DFT results

formula & space group & case & method & remark & result & experiment \\
\hline
PdIn2 & I4/mcm & +1.6% biaxial strain in the (100) plane, other dimensions held & LDA & doubtful & density of electronic states g(E) within roughly 0.2 eV on either side of the Fermi level 0.389 states/eV per atom & - \\
Cd3Hg3Se5Te & P3m1 & - & B3LYP & - & theoretical minimum direct energy gap 0.150 eV & - \\
Cs2RbIr3S6 & Cm & - & TM & - & ΔH_f -0.7 eV atom⁻¹ & - \\
scandium rhodium sulfide ScRhS & F-43m & - & PET-OMat-S (machine-learned potential) & - & mean atomic volume 17 Å^3/atom & - \\
strontium nitride Sr3N2 & C2/m & - & HSE06 & - & mean atomic volume 21 Å^3/atom & - \\
MgCdSTe & P3m1 & - & HSEsol & - & lowest optical phonon frequency at Γ (imaginary shown as negative) 40.07 cm^-1 & - \\
B3N2P & Imm2 & +1.2% biaxial strain in the (100) plane & PBEsol & - & mean atomic volume 8 Å^3/atom & - \\
SiC & Imm2 & - & HISS & - & mean atomic volume 11 Å^3/atom & SiC (24-layer polytype, R3m): volume 10.37 Å³/atom (diffraction) \\
intermetallic NiTiAl2 & P3m1 & - & HSE06 & - & compression modulus 117 GPa & - \\
elpasolite-type Cs2KAgF6 & - & - & rev-vdW-DF2 & doubtful: a missing or small moment may come from starting with too little spin, or none & density of electronic states g(E) within roughly 0.2 eV on either side of the Fermi level 1.037 states/eV per atom & - \\
intermetallic Mg2TiSn & P4/mmm & - & HSE06 & - & Θ_D (elastic) 412.7 K & - \\
Al3InS4Se2 & Cm & - & HSE06 & without LO-TO splitting & maximum zone-center phonon frequency (no LO-TO splitting) 487 cm^-1 & - \\